Benchmark for Sr2GaNbO6 (I4/m)

### Lattice constant a
| source | value | notes |
|---|---|---|
| HSE06 | 5.553 Å | calculated |
| r2SCAN | 5.561 Å | calculated |
| PBEsol | 5.544 Å | calculated |
| lab | 5.575 Å | X-ray powder diffraction |

### Band gap
| source | value | notes |
|---|---|---|
| r2SCAN | 3.90 eV | calculated |
| HSE06 | 4.96 eV | calculated |
| PBEsol | 3.51 eV | calculated |
| DD-r2SCANH | 5.77 eV | calculated |
| PBE0 | 5.73 eV | calculated |
| AM05 | 3.43 eV | calculated |
| mBJ | 4.31 eV | calculated |
| DD-r2SCANH with spin-orbit coupling | 5.81 eV | calculated |
| r2SCANh | 4.80 eV | calculated |
| MS1 | 3.82 eV | calculated |
| GW (G0W0@r2SCAN) | 5.46 eV | calculated |
| DD-RSH-CAM | 6.14 eV | calculated |
| LDA | 3.56 eV | calculated |
| r2SCAN+U | 3.90 eV | calculated |
| lab | 3.8 eV | powder, diffuse reflectance |

### Lattice constant c
| source | value | notes |
|---|---|---|
| r2SCAN | 7.928 Å | calculated |
| HSE06 | 7.911 Å | calculated |
| PBEsol | 7.924 Å | calculated |
| lab | 7.896 Å | X-ray powder diffraction |